Simulation summary

## BeZn₂STe₂ [P6₃mc, no. 186]
DFT-PBEsol results
remark: without LO-TO splitting
highest zone-center phonon frequency: 578 cm⁻¹

## NiAu₂Zn [P4mm, no. 99]
PET-OMat-S (machine-learned potential) results
lowest optical phonon at the zone centre (negative if imaginary): 63.52 cm⁻¹

## Ga₂Al₃As₂Sb₃ [R3m, no. 160]
DFT-r2SCAN results
volume: 26.7 Å³ per atom

## ilmenite nickel titanium oxide [R3̄, no. 148], Mo_Ni, 1 out of 8
DFT-r2SCAN results
remark: not the ground state
calculated widest gap near the Fermi level: 0.954 eV
calculated gap between filled and empty levels: 0.000 eV

## YZr₄N₄ [I4/m, no. 87]
WC results
density of states within about 0.2 eV of the Fermi level: 0.345 states/eV per atom

## thallium(I) orthophosphate (Tl₃PO₄) [P6₃, no. 173]
MACE-MPA-0 (machine-learned potential) results
formation energy: -1.68 eV per atom

## CrFe₂Pd₈ [C2/m, no. 12], (100) surface plane, d_slab = 13.2 Å
HISS results
remark: not the ground state; doubtful: the run may have ended in a false, metastable or unconverged electronic or spin state
work function: 4.48 eV

## RbAuI₄O₁₂ [C2, no. 5], Au_I⁰ (site 1 of 2), 36-atom simulation cell
DFT-HSE06 results
calculated widest gap near the Fermi level: 2.823 eV
calculated gap between filled and empty levels: 2.823 eV
net spin moment of the cell: 2 μB
largest spin moment on one atom: 0.835 μB
experimental value: undoped RbAuI4O12 (C2): band gap 2.5 eV

## IrNiAg₅ [Cm, no. 8]
MACE-MPA-0 (machine-learned potential) results
volume: 16.3 Å³ per atom

## Ag₅Al₇ [P2/m, no. 10], Sn_Al (next to 7 Ag and 5 Al), 1 out of 14
DFT (LDA) results
remark: doubtful: it includes the strain energy of another functional's geometry
substitution energy: 0.63 eV

## scheelite-type neodymium orthoarsenate, (001) surface plane, d_slab = 5.7 Å
SCAN+rVV10 results
largest spin moment on one atom: 2.599 μB

## Ca₃PdAl₃Ge₂ [P6̄2m, no. 189]
DFT-r2SCAN results
lattice constant a: 6.964 Å
lattice constant c: 4.370 Å
density: 4.097 g/cm³
mean distance to the nearest neighbour: 2.803 Å
shortest distance between two atoms: 2.718 Å

## ordered Sr₀.₇₅Ca₀.₂₅F₂ [I4/mmm, no. 139]
sX-LDA results
calculated widest gap near the Fermi level: 9.046 eV
calculated gap between filled and empty levels: 9.046 eV

## Zr2Ta2WC5 [C2/m], neutral Zr vacancy, 30-atom cell
rev-vdW-DF2 results
density of states within about 0.4 eV of the Fermi level: 0.268 states/eV per atom

## MgRh₂Zn₂ [P4/mbm, no. 127]
DFT-HSE06 results
calculated band gap: 0.00 eV

## tetragonal germanium monophosphide, V_P⁰, 32-atom simulation cell, Ge-rich chemical potentials
PET-OMat-S (machine-learned potential) results
formation energy: 1.09 eV